Computed values

Compound	Space group	Functional	Result	experiment
Na2V2OS2	I4/mmm	r²SCAN+rVV10	crystallographic density Dx 3.36 g/cm^3; formation energy with respect to competing phases 24 meV atom⁻¹; cohesive energy (E_coh) 4.58 eV atom⁻¹	-
rhombohedral lithium tin oxide (Li8SnO6)	R-3, No. 148	DFT-r2SCAN	atomic volume 8.7 Å³/atom	volume 8.77 Å³/atom (diffraction)